Simulation summary

PBE+U run on Ni5TlF12 [Cmmm, #65] finished: largest spin moment on one atom = 1.840 μB
GLLB-SC run on aphthitalite (K3NaS2O8), at a pressure of 2.5 GPa (remark: doubtful) finished: hole mass (harmonic mean over directions) = 5.486 m_e
DFT-PBEsol run on ilmenite-type CaSnO3 finished: volume = 13 Å³ per atom [experimental value: volume 13.29 Å³/atom (diffraction)]
PBEsol+D3(BJ) run on wurtzite BN, under uniaxial strain of +1.5% in the [0001] direction finished: volume = 6 Å³ per atom [experimental value: unstrained BN (F-43m): volume 5.91 Å³/atom (diffraction)]
DFT-PBE run on Pt3Fe [Cmmm, #65], +4.5% biaxial strain parallel to (001), zero out-of-plane strain finished: density of states within about 0.2 eV of the Fermi level = 1.041 states/eV per atom, spin polarisation near the Fermi level = -36.42 %, largest spin moment on one atom = 3.348 μB [experimental value: unstrained Pt3Fe (Pm-3m): ordered moment 3.3 μB (for Fe)]
DFT-r2SCAN run on ZrTaTi2Si4 [Pmmm, #47], at a pressure of 4 GPa finished: density of states within about 0.2 eV of the Fermi level = 0.485 states/eV per atom
rVV10 run on PtOSe [P3m1, #156] finished: density = 10.17 g/cm³, mean distance to the nearest neighbour = 2.326 Å, lattice constant a = 3.519 Å, lattice constant c = 4.413 Å, mean distance from the Se site to its 6 nearest neighbours = 2.663 Å
DFT (LDA) run on Co2NiSi6 [P-3m1, #164] finished: density of states within about 0.2 eV of the Fermi level = 0.237 states/eV per atom
DFT (LDA) run on Ga3InN4 [Cmmm, #65] finished: volume = 10 Å³ per atom
DFT-PBE run on β-LiVAsO5, under uniaxial strain of +1.5% in the [100] direction finished: lattice constant a = 7.804 Å, lattice constant b = 6.511 Å, lattice constant c = 7.528 Å, density = 3.695 g/cm³, mean distance to the nearest neighbour = 1.742 Å, shortest distance from Li to its first shell of neighbours = 2.049 Å [experimental value: LiVAsO5 (Pnma): a = 7.592, b = 6.471, c = 7.422 Å (diffraction, on the paper's own axes)]
DFT-PBE run on TiNb2N3 [P-3m1] finished: density of states within about 0.2 eV of the Fermi level = 0.449 states/eV per atom
GW (G₀W₀@PBE) run on marcasite-type OsP2, under uniaxial strain of +2% in the [100] direction finished: theoretical smallest direct gap = 1.339 eV
DFT-r2SCAN run on Ga6N3P2As [P3m1, #156], ε_biax = -1.2% in the (0001) plane finished: density of states within about 0.4 eV of the Fermi level = 0.059 states/eV per atom, energy relative to the unstrained cell = 3.672 meV/atom, mean in-plane stress, positive in tension = -2.976 GPa
MACE-MPA-0 (machine-learned potential) run on Ru2SiO [P-6m2, #187] finished: lowest optical phonon at the zone centre (negative if imaginary) = -76.10 cm⁻¹
PBE+D3(BJ) run on InGaSe2, sheet, +3% biaxial strain in its plane finished: electron affinity = 4.3 eV
DFT-PBEsol run on NaYF4 [R-3m, #166], under uniaxial strain of +0.5% in the [0001] direction finished: theoretical band gap = 6.7 eV
PET-OMAD-S (machine-learned potential) run on PbHf2W2S6 [P4/mmm, #123] finished: bulk modulus = 103 GPa
EAM (force field) run on TiW [Cmmm], +2% biaxial strain in the (001) plane (remark: without LO-TO splitting) finished: highest zone-center phonon frequency = 283 cm⁻¹
DFT-PBE run on WC-type NbN finished: formation energy = -1.2 eV per atom [experimental value: NbN (phase not stated): formation enthalpy -56.2 kcal/mol (298 K)]
SevenNet-l3i5 (machine-learned potential) run on W6FeNi [Pm-3, #200] finished: lowest optical phonon at the zone centre (negative if imaginary) = 46.57 cm⁻¹
DFT-PBEsol run on Li2CrO4 [Cmcm] (remark: without LO-TO splitting) finished: highest zone-center phonon frequency = 957 cm⁻¹
rVV10 run on ReCu2Cl6 [R-3] (remark: not the ground state) finished: net magnetic moment = 0.3 μB per atom
DFT-PBEsol run on ScPb2NbO6 [Pmm2, #25] finished: volume = 14 Å³ per atom
DFT-r2SCAN run on Ag3Cu3Sn2 [Pm, #6], ε_biax = +2.4% in the (001) plane finished: longest distance from Cu to its first shell of neighbours = 3.218 Å, strain normal to the (001) plane = -4.172 %